Computed values

compound	symmetry	system	theory	remark	result	experiment
tetragonal LiPt6Mg	P4/mmm	-	PET-OMAD-S (machine-learned potential)	-	elastic constant C44 111.0 GPa	-
monoclinic As2Se3	C2/m	-	PBE+D3(BJ)	-	mean electron mass 0.21 electron masses	As2Se3 (phase not stated): electron mass = 0.36 m_e
hexagonal WVS4	P-6m2	-	LDA (VWN)	-	net moment 0.00 μB per atom	-
monoclinic Ca3CoIrO6	C2/c	-	PBE+U	-	energy of formation -2.38 eV per atom	-
α-Bi2Se3	-	-	GFN1-xTB (tight binding)	without LO-TO splitting	top optical phonon 208 cm⁻¹	highest zone-centre phonon = 172 cm⁻¹ (rhombohedral alpha, single crystal, Raman spectroscopy)
cubic SnTe2O6	Pa-3	-	optB86b-vdW	-	mean electron mass 0.49 electron masses	-
InBiPBr	-	ultrathin sheet, in-plane strain: +4%, biaxial	hybrid DFT (HSE06)	doubtful	electron affinity 4.94 eV	-
W2Mo2S5Se3	-	ultrathin sheet, uniaxial strain εyy = +2.4%, y in-plane and ⊥ shortest lattice vector	DFT (r2SCAN)	-	hole mass (harmonic mean over directions) 2.251 m_e; energy relative to the unstrained cell 6.513 meV/atom; uniaxial stress, positive in tension 2.905 N/m	-
half-Heusler TiPtSn	-	-	DFT-PBE	-	mean electron mass 0.59 electron masses	-
cubic MgPb2TeO6	Fm-3m	(001) biaxial strain, ε = -0.5%	DFT-PBE	without LO-TO splitting	top optical phonon 735 cm⁻¹	unstrained MgPb2TeO6 (Fm-3m): highest zone-centre phonon = 761 cm⁻¹ (powder, Raman)
Pb4As2O	I4/mmm	-	DFT (LDA)	-	energy of formation -0.25 eV per atom	-
monoclinic GaInO3	Cm	-	DFT-PBEsol	-	volume 12.0 Å³ per atom	GaInO3 (P63/mmc): volume = 11.42 Å³/atom (diffraction)
TiP-type ZrAs	-	-	PET-OMat-S (machine-learned potential)	-	lowest optical phonon at the zone centre (negative if imaginary) 87.87 cm⁻¹	-
rhombohedral In3GaO6	R3	(0001) biaxial strain, ε = -1%	DFT (r2SCAN)	-	volume 11.8 Å³ per atom	-
InAlSb2	P-4m2	-1% uniaxial strain along [100]	GW (G0W0 from LDA)	-	theoretical band gap 0.95 eV	-
α-quartz GeO2	P3221	-	rigid-ion Morse (force field)	-	bulk modulus 10 GPa	bulk modulus = 39.1 GPa (α-quartz)
rhombohedral NbMn2Ni	R-3m	-	DFT-PBE	-	volume 13.1 Å³ per atom	-
GeCSi4N8	R3m	-	GFN1-xTB (tight binding)	-	density of states within about 0.4 eV of the Fermi level 0.212 states/eV per atom	-
orthorhombic MnNiGe	Pnma	-	DFT-PBE	-	volume 13.0 Å³ per atom	-
rhombohedral Au4InBi	R3	-	PET-OMat-S (machine-learned potential)	-	energy of formation -0.08 eV per atom	-
AgNi2Sn	F-43m	-	RPBE	-	energy of formation 0.12 eV per atom	-
antifluorite Rb2S	Fm-3m	-2% biaxial strain in the (001) plane	DFT-PBE	without LO-TO splitting	top optical phonon 147 cm⁻¹	-
rhombohedral BaTiO3	R3m	-	PW91	-	theoretical band gap 2.21 eV	BaTiO3 (perovskite, P4mm): band gap = 3.3 eV (approximate)
tetragonal Ba4As2O	I4/mmm	cell parameters taken from Sr4As2O	DFT-PBEsol	-	mean distance to the nearest neighbour 2.713 Å; mean distance from the Ba site to its 2 nearest neighbours 2.675 Å	-
monoclinic TiSn3S4Se4	C2/m	-	WC	-	density of states within about 0.4 eV of the Fermi level 0.315 states/eV per atom	-
rhombohedral Li7BiO6	R3	-	DFT-PBEsol	-	bulk modulus 83 GPa	-
NaNbO3	R3c	-	DFT-PBEsol	-	volume 12.1 Å³ per atom	volume = 11.93 Å³/atom (84 K, diffraction)
tetragonal TaNbCo6	P4/mmm	-	MACE-MPA-0 (machine-learned potential)	-	energy of formation -0.20 eV per atom	-
Eu2HgCd	Fm-3m	on the lattice of Eu2HgIn	DFT-PBE	doubtful	density of states within about 0.2 eV of the Fermi level 1.347 states/eV per atom; spin polarisation near the Fermi level 59.61 %	-
orthorhombic MoSb2	Pnnm	cell parameters taken from CrSb2	DFT-PBEsol	-	mean distance to the nearest neighbour 2.645 Å; mean distance from the Mo site to its 6 nearest neighbours 2.652 Å	-
Bi2SeTe2	-	ultrathin sheet	DFT-PBE	-	theoretical band gap 1.01 eV	-
cubic Fe3RhN	Pm-3m	-	DFT-PBE	doubtful	shear modulus (Hill average) 73.11 GPa; Young's modulus (Hill average) 195.6 GPa; elastic constant C11 333.8 GPa; elastic constant C12 134.9 GPa; elastic constant C44 59.40 GPa; Poisson's ratio (Hill average) 0.338	-